First-principles data

Sn₂C₃Si₃ (space group Cm, No. 8), +1.5% [001] uniaxial strain
functional: DFT (r2SCAN)
density of states within about 0.2 eV of the Fermi level: 0.125 states/eV per atom
energy relative to the unstrained cell: 2.354 meV/atom
uniaxial stress, positive in tension: 3.357 GPa

Ti₂VC₂N (space group I4mm, No. 107)
functional: DFT (PBE)
density of states within about 0.2 eV of the Fermi level: 0.426 states/eV per atom

Ni2CuSn (space group Ama2)
functional: DFT (PBEsol)
density of states within about 0.2 eV of the Fermi level: 0.581 states/eV per atom

VSnS₄ (space group Cmmm, No. 65), 1.5 GPa
functional: MS2
density of states within about 0.2 eV of the Fermi level: 0.243 states/eV per atom
spin polarisation near the Fermi level: 65.23 %
largest spin moment on one atom: 1.278 μB

fct PtFe
functional: DFT (PBE)
density of states within about 0.2 eV of the Fermi level: 0.671 states/eV per atom
mean Fermi velocity: 5.010 10⁵ m/s
spin polarisation near the Fermi level: -41.43 %
largest spin moment on one atom: 2.938 μB
observed: ordered moment = 2.8 μB (for Fe, by neutron diffraction, on a bulk sample)

NaInH4 (space group R-3m)
functional: DFT (PBEsol)
density of states within about 0.2 eV of the Fermi level: 0.120 states/eV per atom

HfReS₂Se₂ (space group P3m1, No. 156)
functional: r²SCAN+rVV10
density of states within about 0.2 eV of the Fermi level: 0.496 states/eV per atom

HfNbRe₂ (space group C2/m, No. 12)
functional: DFT (PBEsol)
density of states within about 0.2 eV of the Fermi level: 0.533 states/eV per atom
mean Fermi velocity: 6.060 10⁵ m/s

TiMo3N4 (space group P-3m1)
functional: DFT-LDA
density of states within about 0.2 eV of the Fermi level: 0.404 states/eV per atom

Ru3Ir (space group Imm2), +0.8% biaxial strain in the (100) plane
functional: r²SCAN+rVV10
density of states within about 0.2 eV of the Fermi level: 0.773 states/eV per atom
mean Fermi velocity: 6.182 10⁵ m/s

In₂PSb (space group P4/mmm, No. 123), in the In₂AsSb lattice
functional: DFT (r2SCAN)
density of states within about 0.2 eV of the Fermi level: 0.581 states/eV per atom
mean Fermi velocity: 7.158 10⁵ m/s

TaVS₅ (space group Pm, No. 6), 0.5 GPa
functional: DFT (PBE)
density of states within about 0.2 eV of the Fermi level: 0.598 states/eV per atom
spin polarisation near the Fermi level: 31.56 %

VWSe₂Te₂ (space group P3m1, No. 156), in the NbWSe₂Te₂ lattice
functional: optB86b-vdW
density of states within about 0.2 eV of the Fermi level: 0.288 states/eV per atom
spin polarisation near the Fermi level: -41.05 %
largest spin moment on one atom: 0.796 μB

Pt₂LaZn (space group P4/mmm, No. 123)
functional: DFT-LDA
density of states within about 0.2 eV of the Fermi level: 0.434 states/eV per atom
mean Fermi velocity: 6.078 10⁵ m/s

KLaTiNbO₆ (space group F4̄3m, No. 216)
functional: DFT (PBE)
density of states within about 0.2 eV of the Fermi level: 0.197 states/eV per atom

SrNi2BiP (space group I4mm)
functional: DFT (r2SCAN)
density of states within about 0.2 eV of the Fermi level: 0.772 states/eV per atom

PtAgPb (space group Imma, No. 74)
functional: DFT (PBE)
density of states within about 0.2 eV of the Fermi level: 0.657 states/eV per atom

LaAg₂ (space group P6/mmm, No. 191)
functional: DFT (PBEsol)
density of states within about 0.2 eV of the Fermi level: 0.883 states/eV per atom
mean Fermi velocity: 4.201 10⁵ m/s

WTiS₃Se (space group P3m1, No. 156)
functional: DFT (PBEsol)
density of states within about 0.2 eV of the Fermi level: 0.275 states/eV per atom

RuRh (space group R3̄m, No. 166), -2.25% (112̄0) biaxial strain
functional: DFT (PBEsol)
remark: doubtful: the average over energy may be far from the value at the Fermi level itself, and can even change the other way
density of states within about 0.2 eV of the Fermi level: 1.010 states/eV per atom

Heusler MnPd2Sb (space group Fm-3m), -0.8% uniaxial strain along [001]
functional: DFT (PBEsol)
density of states within about 0.2 eV of the Fermi level: 0.430 states/eV per atom
mean Fermi velocity: 5.381 10⁵ m/s
spin polarisation near the Fermi level: -15.23 %
largest spin moment on one atom: 3.929 μB
energy relative to the unstrained cell: -0.109 meV/atom
uniaxial stress, positive in tension: 0.177 GPa
observed: unstrained MnPd2Sb (Fm-3m): ordered moment = 4.4 μB (for Mn, magnetic and neutron diffraction study)

LaCu₂ (space group P6/mmm, No. 191), 3 GPa
functional: LAK
density of states within about 0.2 eV of the Fermi level: 0.567 states/eV per atom
mean Fermi velocity: 5.658 10⁵ m/s

Hf₂S₂SeTe (space group P3m1, No. 156)
functional: DFT (r2SCAN)
density of states within about 0.2 eV of the Fermi level: 0.276 states/eV per atom

PbTi₂ZrO₆ (space group P4/mmm, No. 123)
functional: DFT (r2SCAN)
density of states within about 0.2 eV of the Fermi level: 0.542 states/eV per atom
spin polarisation near the Fermi level: 69.26 %
largest spin moment on one atom: 0.455 μB